Within PET-OMat-S (machine-learned potential), KYO₂ (space group #166) is found to have an atomic volume of 16.4 A^3/atom.
TiSnO4 (space group Cmmm) was studied in GW (G0W0@LDA), where its calculated bandgap energy equals 3.40 eV.
Within DFT (LDA), AsTaO4 (space group Cmmm) is found to have a calculated bandgap energy of 1.01 eV.
CrWVO6 (space group P-421m) was studied in DFT (r2SCAN) (remark: doubtful: it includes the strain energy of another functional's geometry), where its enthalpy of formation equals -2.44 eV atom⁻¹.
Within DFT (LDA), SnGeS2 (space group Cm) (+1.5% biaxial strain in the (001) plane) is found to have an E(ε) − E(0) of 1.888 meV atom⁻¹ and a mean in-plane normal stress in the tension-positive convention of 1.055 GPa.
SrSnO3 (space group Imma) was studied in rigid-ion Morse (force field) (remark: without LO-TO splitting), where its highest Γ-point phonon frequency equals 859 cm⁻¹.
Sr₂NCl (space group #166) was studied in DFT-PBE, where its atomic volume equals 23.6 A^3/atom. Experiment gives it a volume of 22.81 Å³/atom (diffraction).
KNaF2 (space group R-3m) was studied in DFT-PBE, where its lowest ω_opt(Γ) (< 0 if imaginary) equals 124.3 cm⁻¹, its average ε_∞ equals 1.937, its n_avg (long-wavelength limit, mean over directions) equals 1.392 and its optical anisotropy Δn (n_e − n_o) equals 0.003.